lanthanum niobate (LaNbO4) [I41/amd] by PET-OMat-S (machine-learned potential) -> cell volume per atom 16.9 Å^3/atom; vs experiment: LaNbO4 (C2/c): volume 13.95 Å³/atom (diffraction)
PtIrMg4Si2 [P-6m2] by vdW-DF-cx -> mean density of states in a window of roughly ±0.2 eV centred on EF 0.159 states/eV per atom
MgCdSeS [Pmm2] by r²SCAN -> cell volume per atom 20.5 Å^3/atom
gallium monofluoride (GaF) [Imma] by LDA (remark: without LO-TO splitting) -> highest optical phonon frequency at Γ 367 cm^-1
Sn2Ge2S3Se [Cm] by HSE -> calculated E_gap 0.21 eV
In4Al2PSb5 [P3m1], -1.5% biaxial strain in the (0001) plane by r²SCAN -> calculated E_gap 0.00 eV
Ca4As2HI [R-3m] by GGA-PBEsol -> cell volume per atom 25.5 Å^3/atom
GaAuLaMg [F-43m] by GGA-PBEsol -> calculated E_gap 0.00 eV
AgBa2 [R-3m] by PET-OMAD-S (machine-learned potential) -> K0 10 GPa
Ta3Mn3Ir3AlTl2 [Imm2] by HSE -> cell volume per atom 15.2 Å^3/atom
Al3ScSi2O10 [Pnn2] by r²SCAN -> cell volume per atom 11.4 Å^3/atom
Ni2CoLu3 [P4/mmm] by GGA-PBEsol -> cell volume per atom 16.9 Å^3/atom
CuBiW2O8 [P1], +1% biaxial strain in the (001) plane, other dimensions held by GGA-PBEsol -> lowest Γ-point phonon frequency excluding acoustic modes (imaginary reported as negative) 33.42 cm^-1, average ε∞ 6.532, long-wavelength refractive index n∞ averaged over polarisation directions 2.556
zinc selenide (ZnSe) [R3m] by N12 -> average ε∞ 6.861, long-wavelength refractive index n∞ averaged over polarisation directions 2.619; vs experiment: ZnSe (F-43m): electronic permittivity 5.7, refractive index 2.41 (mid-infrared)
PtRhTa [P63/mmc] by PET-OMat-S (machine-learned potential) (remark: without LO-TO splitting) -> highest optical phonon frequency at Γ 207 cm^-1
Ti4IrPd [P4/mmm] by PET-OMat-S (machine-learned potential) -> cell volume per atom 15.8 Å^3/atom
CdGa2O4 [P-42m] by mBEEF -> average electron effective mass 0.28 m0
K2SrPb2Se4 [C2/m] by GGA-PBEsol -> heat of formation -1.02 eV/atom
InTlRb2O4 [P2/m], -2% biaxial strain in the (010) plane by WC -> calculated Eg^dir 1.460 eV
Cu2AgAsTe4 [I-42m] by HSE03 -> cell volume per atom 28.3 Å^3/atom
PdSrF6 [R-3m] by GGA-PBEsol -> elastic stiffness constant C33 144.6 GPa, elastic stiffness constant C44 28.93 GPa, isotropic Poisson ratio (VRH) 0.353, polycrystalline longitudinal sound velocity 4.159 km s⁻¹, speed of sound (shear waves, polycrystal) 1.983 km s⁻¹, θD^el 282.0 K
Ga2Ir [Immm] by GGA-PBEsol -> cell volume per atom 14.2 Å^3/atom; vs experiment: Ga2Ir (Cmcm): volume 15.32 Å³/atom (diffraction)
TaScP2 [P4/mmm] by HSE -> mean density of states in a window of roughly ±0.2 eV centred on EF 0.405 states/eV per atom, mean carrier speed at the Fermi energy 8.218 10⁵ m/s, GH 84.06 GPa, polycrystalline Young's modulus (Hill) 212.9 GPa, elastic stiffness constant C11 250.7 GPa, elastic stiffness constant C12 146.7 GPa
ZnHg4Se2Te3 [Imm2] by PET-OMAD-S (machine-learned potential) (remark: without LO-TO splitting) -> highest optical phonon frequency at Γ 183 cm^-1
Y3Au2 [Cmmm] by LDA (VWN) -> mean density of states in a window of roughly ±0.2 eV centred on EF 1.119 states/eV per atom
AuVTi2 [P42/mmc] by GGA-PBEsol -> elastic stiffness constant C33 349.7 GPa, elastic stiffness constant C44 82.95 GPa, isotropic Poisson ratio (VRH) 0.272, polycrystalline longitudinal sound velocity 5.611 km s⁻¹, speed of sound (shear waves, polycrystal) 3.140 km s⁻¹, θD^el 419.8 K
Lu2Ba2O5 [P4/mmm] by r²SCAN-L -> calculated Eg^dir 2.140 eV
FeAsTe [P21/c] by r²SCAN+rVV10 -> heat of formation -0.15 eV/atom
TiHf2In [P4/mmm] by mBEEF -> calculated E_gap 0.00 eV
HgHI [P1] by PET-OMAD-S+D3(BJ) (machine-learned potential) (remark: without LO-TO splitting) -> highest optical phonon frequency at Γ 3977 cm^-1
CoSi [Immm], +3.38% shear strain between [010] and [001] by r²SCAN -> mean NN distance 2.279 angstrom, minimum first-shell coordination distance d_min of Si 2.279 angstrom, distance from Si to its farthest first-shell neighbor 2.468 angstrom
1T-tin disulfide, +1.5% shear strain between [1-100] and [0001] by PET-MAD-S 1.6+D3(BJ) (machine-learned potential) (remark: without LO-TO splitting) -> highest optical phonon frequency at Γ 354 cm^-1; vs experiment: unstrained SnS2 (P-3m1): highest zone-centre phonon 339 cm⁻¹ (single crystal, room-temperature far-infrared reflectivity)